Calculated properties

[PET-OMAD-S (machine-learned potential)] tetragonal ordered Ga0.75Al0.25Sb [P-4m2]: bulk modulus = 48 GPa
[PET-OMAD-S (machine-learned potential)] alpha-AlF3 [R-3c]: bulk modulus = 37 GPa [measured: bulk modulus 53.06 GPa (powder, 295 K, diamond-anvil X-ray diffraction)]
[EAM (force field)] alpha-Zr [P63/mmc]: bulk modulus = 97 GPa [measured: bulk modulus 89.2 GPa]
[PBEsol] tetragonal Na2HI [P4/mmm]: bulk modulus = 17 GPa
[PBE] cubic BaSnO3, pressure: 20 GPa: bulk modulus = 229 GPa [measured: BaSnO3 (Pm-3m) at ambient pressure: bulk modulus 145.87 GPa (ceramic, 298 K, 95% dense, derived from measured E and G)]
[PET-OMAD-S (machine-learned potential)] cubic ordered BaTe0.25S0.75 [Pm-3m]: bulk modulus = 41 GPa
[PBEsol] monoclinic AlBN2 [Cm]: bulk modulus = 263 GPa
[PBEsol] cubic CaPb3 intermetallic [Pm-3m]: bulk modulus = 44 GPa
[PBEsol] FeSi-type RuSi [P213]: bulk modulus = 231 GPa
[PBEsol] ZrSiO4 [I41/amd]: bulk modulus = 221 GPa [measured: bulk modulus 227.9 GPa (zircon, single crystal, 298 K, adiabatic, nonmetamict)]
[PBEsol] cubic potassium sulfide (K2S) [Fm-3m]: bulk modulus = 20 GPa
[PBEsol] hexagonal zirconium molybdenum carbide (ZrMoC2) [P-6m2]: bulk modulus = 293 GPa
[PBEsol] cubic CsAu intermetallic [Pm-3m]: bulk modulus = 15 GPa
[PET-OMat-S (machine-learned potential)] trigonal tantalum vanadium molybdenum phosphide (TaVMoP3) [P3m1]: bulk modulus = 187 GPa
[LDA] zinc-blende AlP: bulk modulus = 90 GPa [measured: bulk modulus 95 GPa]
[PET-OMAD-S (machine-learned potential)] hexagonal-diamond Ge [P63/mmc], started as lonsdaleite: bulk modulus = 60 GPa [measured: Ge (diamond cubic, Fd-3m): bulk modulus 77 GPa]